Cr2FeSrO8 (P-3m1), +2% uniaxial strain along [11-20]
functional: LDA
DOS within ~0.4 eV of E_F: 0.267 states/eV per atom
spin polarization around the Fermi energy: -98.41 %
largest atomic spin magnetic moment: 3.498 μB

Al2ZnCu3 (Imma), -3.6% biaxial strain in the (001) plane
functional: PBEsol
cell volume per atom: 12.2 Å³ per atom

Au3Mg (I4/mmm)
functional: SevenNet-0 (machine-learned potential)
cell volume per atom: 17.9 Å³ per atom
observed: Au3Mg (Cmcm): volume = 16.92 Å³/atom (diffraction)

LiK2P (Cmcm)
functional: PBEsol
cell volume per atom: 27.9 Å³ per atom

ZnCd2SSe2 (Cmc21), -2.4% uniaxial strain along [100]
functional: mBJ
calculated smallest valence-to-conduction band gap at the same k-point: 2.291 eV

SrPtBr6 (R-3m)
functional: optB88-vdW
hole eff. mass (directional harmonic avg.): 1.817 m_0

SnCd2MgO4 (Imm2), at 10 GPa
functional: PET-MAD-S 1.6 (machine-learned potential)
cell volume per atom: 12.9 Å³ per atom

SnCa2O4 (Pbam), -1.5% biaxial strain in the (001) plane
functional: WC
calculated energy band gap: 2.88 eV
observed: unstrained SnCa2O4 (Pbam): band gap = 5.05 eV